Measurements on SnO2 (P42/mnm) find a volume of 11.92 Å³/atom (diffraction). Within r²SCAN, cubic fluorite tin dioxide is found to have a volume per atom of 10.9 Å³/atom.
GeO4Si [F-43m, no. 216] was studied in r²SCAN, where its volume per atom equals 19.0 Å³/atom.
VNiSi [F-43m] was studied in PET-OMat-S (machine-learned potential), where its volume per atom equals 13.6 Å³/atom.
Al2AsGaLa2 [Imm2, no. 44] (+1.6% biaxial strain in the (001) plane) was studied in GGA-PBE, where its volume per atom equals 24.6 Å³/atom.
Within PET-MAD-S 1.6+D3(BJ) (machine-learned potential), MoS8W3 [Imm2, no. 44] (-1% biaxial strain in the (010) plane) is found to have a volume per atom of 17.6 Å³/atom.
Li4O8SeTe [Amm2, no. 38] (-3% biaxial strain in the (001) plane) was studied in MACE-MPA-0+D3(BJ) (machine-learned potential), where its volume per atom equals 11.0 Å³/atom.
When unstrained CaSb2O6 (P-31m) is measured, the volume is 13.27 Å³/atom (294 K, diffraction). Within SevenNet-0 (machine-learned potential), rosiaite-type calcium metaantimonate (+1.5% uniaxial strain along [1-100]) is found to have a volume per atom of 14.0 Å³/atom.
Within MACE-MPA-0 (machine-learned potential), MgCu5O6 [Cm] is found to have a volume per atom of 11.7 Å³/atom.
AuMgPb8 [C222, no. 21] was studied in r2SCAN+rVV10, where its volume per atom equals 29.0 Å³/atom.
Within PBE+U, BaHf2O6Sr [Cmmm, no. 65] is found to have a volume per atom of 14.5 Å³/atom.
As measured, Al2Se3 (Cc) has a volume of 24.63 Å³/atom (diffraction). aluminum selenide [R3, no. 146] was studied in PET-OMat-S (machine-learned potential), where its volume per atom equals 25.7 Å³/atom.
Within PET-MAD-S 1.6+D3(BJ) (machine-learned potential), In5P2Sb3 [R3m] (-2.25% biaxial strain in the (11-20) plane) is found to have a volume per atom of 29.7 Å³/atom.
CdSSe2Zn2 [P3m1, no. 156] was studied in SevenNet-0 (machine-learned potential), where its volume per atom equals 24.4 Å³/atom.
Within SevenNet-l3i5 (machine-learned potential), CoNi2Mn [P2/m] is found to have a volume per atom of 11.1 Å³/atom.
Ge2Sc2Te5 [P-3m1, no. 164] was studied in r2SCAN+rVV10, where its volume per atom equals 28.6 Å³/atom.
Sb3AlB2P6 [P31m] was studied in PET-MAD-S 1.6 (machine-learned potential), where its volume per atom equals 20.3 Å³/atom.